DFT results

Ag2Rh5 in I4/mmm | PET-MAD-S 1.6 (machine-learned potential) | single-crystal elastic constant C44: 92.91 GPa | ν (Hill average): 0.287 | vL (polycrystal): 4.988 km s⁻¹ | polycrystalline shear wave velocity: 2.728 km s⁻¹ | elastic Debye temperature θD: 369.8 K
NbVRh2Pt2Zn2 in C222 | r²SCAN | total magnetic moment per atom: 0.12 μB/atom
ErPdSn in P-62m | HSE06 | theoretical electronic band gap: 0.00 eV
FeV in Pm-3m | LDA | atomic volume: 11.1 Å^3/atom [expt.: volume = 12.32 Å³/atom (diffraction)]
In4N2PSb in Cm | SevenNet-l3i5 (machine-learned potential) | Hill shear modulus: 18.05 GPa | polycrystalline Young's modulus (Hill): 49.51 GPa | ν (Hill average): 0.371 | HV (empirical estimate): 2.725 GPa | vL (polycrystal): 3.873 km s⁻¹ | polycrystalline shear wave velocity: 1.751 km s⁻¹
Rb3ClI2 in P-3m1 | HSE06 | theoretical lowest direct band-gap energy E_dir: 4.777 eV
Fr2MoOCl5 in I4mm | PBEsol | single-crystal elastic constant C33: 18.54 GPa | single-crystal elastic constant C44: 6.93 GPa | maximum local spin moment: 0.443 μB | ν (Hill average): 0.279 | vL (polycrystal): 2.013 km s⁻¹ | polycrystalline shear wave velocity: 1.114 km s⁻¹
ZrMoNbN3 in P3m1 | PBEsol | K0: 316 GPa
CuIrS2 in P21/m | LDA | enthalpy of formation: -0.35 eV per atom
KSrSb in P63/mmc | r²SCAN | lattice constant a: 5.837 Å | cell length c: 7.200 Å | ρ: 3.885 g/cc | average nearest-neighbour interatomic distance: 3.447 Å
IrRhPt4Al4 in C2/m | TM | atomic volume: 14.9 Å^3/atom
BaSr2CaTe4 in Cmmm | BLYP | theoretical lowest direct band-gap energy E_dir: 1.829 eV
CaAg2GeS4 in I222 | SevenNet-0 (machine-learned potential) | K0: 34 GPa
In5P4As in R3m | PET-OMat-S (machine-learned potential) | lowest optical phonon frequency at Γ (imaginary shown as negative): 35.59 cm^-1 | lattice thermal conductivity at 300 K, averaged over x, y and z: 30.16 W/(m K) | 300 K lattice thermal conductivity (LTC) transverse to the c axis: 32.72 W/(m K) | lattice thermal conductivity κL along c at 300 K: 25.02 W/(m K) | isotopically pure lattice thermal conductivity κ_pure at 300 K, averaged over x, y and z: 30.27 W/(m K)
NaLa2TaSO5 in Pc | PBEsol | highest zone-center phonon frequency of the computed cell: 722.6 cm^-1 | mixing enthalpy with respect to P21/c NaLa2TaO6 and P21/c NaLa2TaS6: 26.04 meV/atom | mh* (harmonic average over directions): 1.850 m0
Nb4Ir in I4/m | vdW-DF-cx | theoretical electronic band gap: 0.00 eV
HT-TiPtGe in Pnma | r²SCAN | average DOS within approximately ±0.4 eV of the Fermi level: 0.400 states/eV per atom | Hill shear modulus: 80.60 GPa | polycrystalline Young's modulus (Hill): 211.5 GPa | ν (Hill average): 0.312 | vL (polycrystal): 5.129 km s⁻¹ | polycrystalline shear wave velocity: 2.682 km s⁻¹
anatase HfO2 in I41/amd, +2% uniaxial strain along [001], other dimensions held | PBEsol | ΔE vs. the undeformed cell: 3.600 meV/atom | axial stress under uniaxial loading (tensile positive): 4.567 GPa
InVO4 in Cmcm | SCAN (remark: doubtful: it includes the strain energy of another functional's geometry) | enthalpy of formation: -2.29 eV per atom
Mg2GeO4 in Imma | r²SCAN (remark: without LO-TO splitting) | highest-frequency Γ mode without LO–TO splitting: 800 cm^-1 [expt.: Mg2GeO4 (Fd-3m): highest zone-centre phonon = 777 cm⁻¹ (powder, Raman)]
MgSnF6 in P312 | r2SCAN+D3(BJ) | enthalpy of formation: -3.17 eV per atom
Ca4Bi6O13 in Amm2, at a pressure of 5 GPa | HSE06 | largest O–ligand distance in the first coordination shell: 2.449 Å | relative volume change: -6.674 %
In4P2AsSb in R3m | PET-OMat-S (machine-learned potential) | atomic volume: 29.6 Å^3/atom
Ag3TaS3Te in R3m | r²SCAN | atomic volume: 29.0 Å^3/atom
Mg2Sc3AlO8 in R-3m | PBEsol | enthalpy of formation: -3.24 eV per atom
Ni3C in R-3c, biaxially strained by +2.4% in the (0001) plane | MACE-MPA-0 (machine-learned potential) (remark: without LO-TO splitting) | highest-frequency Γ mode without LO–TO splitting: 595 cm^-1
Pd4ZnGaP in P4/mmm | HSE06 (remark: doubtful) | average DOS within approximately ±0.2 eV of the Fermi level: 0.467 states/eV per atom
B1 SrO | LDA (remark: without LO-TO splitting) | highest-frequency Γ mode without LO–TO splitting: 218 cm^-1 [expt.: highest zone-centre phonon = 224.2 cm⁻¹ (TO mode)]
K2TeBr4I2 in C2/m | HSE06 | theoretical electronic band gap: 2.41 eV
KRbAg2O4 in Amm2, at a pressure of 2.5 GPa | PBEsol | lowest optical phonon frequency at Γ (imaginary shown as negative): 52.86 cm^-1 | one-third of the trace of the high-frequency dielectric tensor: 4.316 | zero-frequency electronic refractive index (directional average): 2.078
Y2PtZn in P4/mmm | optB86b-vdW | average DOS within approximately ±0.2 eV of the Fermi level: 0.566 states/eV per atom | average band velocity magnitude at EF: 5.027 10⁵ m/s
zinc-blende SiGe, uniaxial [110] strain of +1.5% | GFN1-xTB (tight binding) | ΔE vs. the undeformed cell: 1.621 meV/atom | axial stress under uniaxial loading (tensile positive): 1.524 GPa